DFT results

When tetragonal O3PbTi (P4mm) (at 16 GPa) is calculated with DFT-r2SCAN, the lattice parameter a is 3.842 angstrom, the cell length c is 3.871 angstrom, the mass per unit volume is 8.809 g/cm3, the average nearest-neighbor distance is 2.028 angstrom, the shortest O–neighbor distance in the first coordination shell is 1.845 angstrom and the d_max from O to its first coordination shell is 1.926 angstrom. Experimentally, O3PbTi (P4mm) at ambient pressure has a density of 7.9 g/cm³ (single crystal). Experimentally, O3PbTi (tetragonal perovskite, P4mm) at ambient pressure has a = 3.896, c = 4.144 Å (298 K). When monoclinic NbReV2Zr2 (C2/m) is calculated with DFT-PBEsol, the lattice parameter a is 8.963 angstrom, the cell parameter along the b axis is 5.272 angstrom, the cell length c is 5.254 angstrom, the mass per unit volume is 9.109 g/cm3, the average nearest-neighbor distance is 2.751 angstrom and the conventional unit-cell parameter β is 124.2 degrees. We ran DFT-PBE on MgAl (R-3m) and found that its lattice parameter a is 3.050 angstrom, its cell length c is 14.52 angstrom, its mass per unit volume is 2.184 g/cm3 and its average nearest-neighbor distance is 2.993 angstrom. We ran DFT-PBE on rock-salt CTa (+1% uniaxial strain along [111]) and found that its lattice parameter a is 4.484 angstrom, its mass per unit volume is 14.22 g/cm3, its average nearest-neighbor distance is 2.242 angstrom, its shortest Ta–neighbor distance in the first coordination shell is 2.242 angstrom, its d_max from Ta to its first coordination shell is 2.242 angstrom and its mean ε_trans is -0.282 %. Experimentally, unstrained CTa (Fm-3m) has a = 4.456 Å. Experimentally, unstrained CTa (face-centred cubic, Fm-3m) has a density of 14.4 g/cm³ (theoretical density). We ran DFT-PBE on cubic perovskite F3KNi (Pm-3m) and found that its lattice parameter a is 4.058 angstrom, its mass per unit volume is 3.845 g/cm3 and its average nearest-neighbor distance is 2.197 angstrom. In experiments on it, a = 4.013 Å (perovskite, cubic perovskite cell) and the density is 3.978 g/cm³ (perovskite, 298 K, X-ray density, X-ray powder diffraction). When monoclinic Al3Co2Cu (C2/m) (-3.6% biaxial strain in the (001) plane) is calculated with DFT-PBE, the lattice parameter a is 10.71 angstrom, the cell parameter along the b axis is 2.640 angstrom, the cell length c is 5.226 angstrom, the mass per unit volume is 5.943 g/cm3, the average nearest-neighbor distance is 2.442 angstrom and the shortest Al–neighbor distance in the first coordination shell is 2.417 angstrom. When In4Ga2P3As3 (Cm) (+1% uniaxial strain along [001]) is calculated with DFT-r2SCAN, the lattice parameter a is 13.73 angstrom, the cell parameter along the b axis is 4.117 angstrom, the cell length c is 11.86 angstrom, the mass per unit volume is 5.037 g/cm3, the average nearest-neighbor distance is 2.464 angstrom and the shortest P–neighbor distance in the first coordination shell is 2.366 angstrom. We ran DFT-PBEsol on trigonal AlAsGa2P2 (P3m1) and found that its lattice parameter a is 3.902 angstrom, its cell length c is 9.566 angstrom, its mass per unit volume is 3.993 g/cm3, its average nearest-neighbor distance is 2.373 angstrom, its shortest As–neighbor distance in the first coordination shell is 2.416 angstrom and its d_max from As to its first coordination shell is 2.448 angstrom. When rhombohedral ordered PbS0.5Se0.5 (R-3m) is calculated with DFT-PBE, the lattice parameter a is 4.322 angstrom, the cell length c is 21.18 angstrom, the mass per unit volume is 7.641 g/cm3 and the average nearest-neighbor distance is 3.037 angstrom. When CdCo2O3 (C2/m) (+1% biaxial strain in the (001) plane) is calculated with DFT-PBE, the lattice parameter a is 5.601 angstrom, the cell parameter along the b axis is 3.167 angstrom, the cell length c is 7.309 angstrom, the mass per unit volume is 7.131 g/cm3, the average nearest-neighbor distance is 2.126 angstrom and the shortest Cd–neighbor distance in the first coordination shell is 2.367 angstrom. When trigonal Al2GaInN4 (P3m1) is calculated with DFT-PBE, the lattice parameter a is 3.251 angstrom, the cell length c is 10.66 angstrom, the mass per unit volume is 5.010 g/cm3, the average nearest-neighbor distance is 1.942 angstrom, the shortest Ga–neighbor distance in the first coordination shell is 1.973 angstrom and the d_max from Ga to its first coordination shell is 1.988 angstrom. We ran DFT-PBEsol on arsenopyrite AsFeS (-2% biaxial strain in the (100) plane) and found that its lattice parameter a is 5.693 angstrom, its cell parameter along the b axis is 5.493 angstrom, its cell length c is 5.582 angstrom, its mass per unit volume is 6.666 g/cm3, its average nearest-neighbor distance is 2.200 angstrom and its shortest As–neighbor distance in the first coordination shell is 2.315 angstrom. When AsFeS (P21/c) is measured, a = 5.761, b = 5.684, c = 5.767 Å (single crystal, 298 K, single-crystal X-ray diffraction, on the paper's own axes). When unstrained AsFeS (arsenopyrite, P21/c) is measured, the density is 6.07 g/cm³ (specific gravity). When hexagonal AsBPV4 (P-62m) is calculated with DFT-PBE, the lattice parameter a is 9.792 angstrom and the cell length c is 3.221 angstrom. When orthorhombic ordered Hf0.75Ti0.25Si2 (C222) is calculated with DFT-PBE, the lattice parameter a is 8.545 angstrom, the cell parameter along the b axis is 8.838 angstrom, the cell length c is 4.995 angstrom, the mass per unit volume is 7.114 g/cm3, the average nearest-neighbor distance is 2.607 angstrom and the shortest Hf–neighbor distance in the first coordination shell is 2.655 angstrom. We ran PBE+D3(BJ) on β-GaSe (P63/mmc) and found that its lattice parameter a is 3.778 angstrom, its cell length c is 15.96 angstrom, its mass per unit volume is 5.008 g/cm3, its average nearest-neighbor distance is 2.467 angstrom, its shortest Ga–neighbor distance in the first coordination shell is 2.451 angstrom and its d_max from Ga to its first coordination shell is 2.482 angstrom. Measurements on GaSe (P63/mmc) find a = 3.759 Å (β (GaS type), β assignment uncertain) and a density of 5.03 g/cm³ (hexagonal). We ran DFT-PBE on monoclinic ordered GaP0.875Sb0.125 (Cm) and found that its lattice parameter a is 26.87 angstrom, its cell parameter along the b axis is 3.943 angstrom, its cell length c is 6.827 angstrom, its mass per unit volume is 4.255 g/cm3, its average nearest-neighbor distance is 2.397 angstrom and its conventional unit-cell parameter β is 104.7 degrees.